Q: What does r²SCAN give for the Sn_{In} defect (site 4 of 4) in In2GaN3 (P3m1, trigonal) (1 out of 12)?
A: The calculated widest DOS gap near the Fermi level EF is 0.228 eV and the calculated energy gap between occupied and unoccupied states is 0.000 eV.

Task: estimate the r²SCAN result for Mg substituting for Y in YAlN2 (R-3m) (1 in 7).
Answer: calculated widest DOS gap near the Fermi level EF 1.471 eV and calculated energy gap between occupied and unoccupied states 0.000 eV

Q: What does B3LYP give for the P_{O} defect in CsAgO (I4/mmm, tetragonal) (1 out of 12) (remark: doubtful)?
A: The calculated widest DOS gap near the Fermi level EF is 2.170 eV.

Q: What does HSE06@PBE give for Ta3NbO10 (Pm, monoclinic)?
A: The calculated widest DOS gap near the Fermi level EF is 3.775 eV and the calculated energy gap between occupied and unoccupied states is 3.775 eV.

Task: estimate the mBJ result for SnSi5C6 (P3m1, trigonal).
Answer: calculated widest DOS gap near the Fermi level EF 1.586 eV and calculated energy gap between occupied and unoccupied states 1.586 eV

Task: estimate the HSE result for a nanosheet of tin dioxide.
Answer: calculated widest DOS gap near the Fermi level EF 4.186 eV and calculated energy gap between occupied and unoccupied states 4.186 eV

Task: estimate the rev-vdW-DF2 result for MoSSe (P-6m2, hexagonal).
Answer: calculated widest DOS gap near the Fermi level EF 0.632 eV and calculated energy gap between occupied and unoccupied states 0.632 eV
In the lab, MoSSe (P3m1) shows a band gap of 1.96 eV (film, 1 layer, 13 K, scanning tunnelling spectroscopy).

Task: estimate the GGA-PBE result for K2CuAs (Cmcm).
Answer: calculated widest DOS gap near the Fermi level EF 1.030 eV and calculated energy gap between occupied and unoccupied states 1.030 eV

Task: estimate the HSE06+D3(BJ) result for the As_{Sb} defect in pyrargyrite (silver thioantimonite) (R3c, rhombohedral) (1 out of 6).
Answer: calculated widest DOS gap near the Fermi level EF 1.799 eV and calculated energy gap between occupied and unoccupied states 1.799 eV
When undoped Ag3SbS3 (pyrargite, R3c) is measured, the optical gap is 1.93 eV (single crystal, 300 K, absorption edge).

Task: estimate the GGA-PBEsol result for CdZnTe2 (P1, triclinic).
Answer: calculated widest DOS gap near the Fermi level EF 0.846 eV and calculated energy gap between occupied and unoccupied states 0.846 eV

Q: What does GGA-PBEsol give for the Hf_{Sn}^0 defect in SnHfO4 (Cmmm, orthorhombic) (24-atom host supercell)?
A: The calculated widest DOS gap near the Fermi level EF is 2.498 eV and the calculated energy gap between occupied and unoccupied states is 2.498 eV.

Q: What does GGA-PBE give for Al5P4As (R3m, rhombohedral)?
A: The calculated widest DOS gap near the Fermi level EF is 1.323 eV and the calculated energy gap between occupied and unoccupied states is 1.323 eV.

Q: What does HSEsol give for the V_{Sc}^0 defect (site 1 of 2) in C-type scandium oxide (40-atom host supercell)?
A: The calculated widest DOS gap near the Fermi level EF is 4.364 eV, the calculated energy gap between occupied and unoccupied states is 0.434 eV, the total spin moment per cell is 3 Bohr magnetons and the max. atomic spin moment ms is 0.675 Bohr magnetons.
Experiment gives undoped Sc2O3 (Ia-3) an optical gap of 5.65 eV (polycrystal, Tauc analysis of the UV absorption edge).

Task: estimate the GGA-PBE result for the O_{i}^0 defect in Ge3Si3N8 (R3, rhombohedral) (28-atom host supercell).
Answer: calculated widest DOS gap near the Fermi level EF 2.432 eV and calculated energy gap between occupied and unoccupied states 2.432 eV

Q: What does PBE+D3(BJ) give for the Te_{S} defect in In3GaSe3S (P3m1, trigonal) (1 out of 4)?
A: The calculated widest DOS gap near the Fermi level EF is 0.478 eV and the calculated energy gap between occupied and unoccupied states is 0.478 eV.

Q: What does HSE06@PBE give for wurtzite SiGe?
A: The calculated widest DOS gap near the Fermi level EF is 1.007 eV and the calculated energy gap between occupied and unoccupied states is 1.007 eV.
In the lab, Si0.5Ge0.5 (alloy, amorphous) shows an optical gap of 1.43 eV (film, hydrogenated a-Si,Ge:H, about 50 at.% Ge, magnetron sputtered, Tauc plot).

Q: What does r²SCAN give for a neutral Si-on-Mg antisite in akimotoite (MgSiO3) (R-3) (40-atom cell)?
A: The calculated widest DOS gap near the Fermi level EF is 3.756 eV and the calculated energy gap between occupied and unoccupied states is 3.229 eV.
When undoped MgSiO3 (enstatite, Pbca) is measured, the band gap is 8.8 eV (300 K, normal-incidence specular reflectance).

Q: What does r²SCAN give for InGa2N3 (P3m1, trigonal)?
A: The calculated widest DOS gap near the Fermi level EF is 0.562 eV and the calculated energy gap between occupied and unoccupied states is 0.562 eV.

Q: What does HSE03 give for the N_{O} defect (next to 5 Mg and 1 Zn) in Mg5ZnO6 (C2/m, monoclinic) (1 out of 12)?
A: The calculated widest DOS gap near the Fermi level EF is 2.924 eV, the calculated energy gap between occupied and unoccupied states is 0.000 eV, the total spin moment per cell is 1 Bohr magnetons and the max. atomic spin moment ms is 0.498 Bohr magnetons.

Task: estimate the HSE06@PBE result for the V_{S}^0 defect (site 1 of 4) in KSbP2S7 (C2, monoclinic) (33-atom host supercell).
Answer: calculated widest DOS gap near the Fermi level EF 3.226 eV and calculated energy gap between occupied and unoccupied states 3.226 eV

Task: estimate the PBE+D3(BJ) result for the N_{O} defect (site 6 of 6) in Sn7ZnO8 (Pmm2, orthorhombic) (6.25% N doping).
Answer: calculated widest DOS gap near the Fermi level EF 0.372 eV and calculated energy gap between occupied and unoccupied states 0.000 eV

Q: What does GGA-PBE give for a neutral Cd-on-Na antisite in Na2Li4CdCl8 (I4/mmm) (30-atom cell) (remark: doubtful: the moment doesn't fit the electron count, so bands are partly filled on this k-mesh)?
A: The calculated widest DOS gap near the Fermi level EF is 3.342 eV and the calculated energy gap between occupied and unoccupied states is 0.000 eV.

Q: What does SCAN give for the V_{N}^0 defect (site 16 of 16) in Si5Ge7N16 (P1, triclinic) (28-atom host supercell) (remark: doubtful)?
A: The calculated widest DOS gap near the Fermi level EF is 0.948 eV.

Task: estimate the GGA-PBE result for the Mg_{Zn} defect (site 1 of 2) in CdZn2In2O6 (R3m, rhombohedral) (1 out of 8).
Answer: calculated widest DOS gap near the Fermi level EF 0.586 eV and calculated energy gap between occupied and unoccupied states 0.586 eV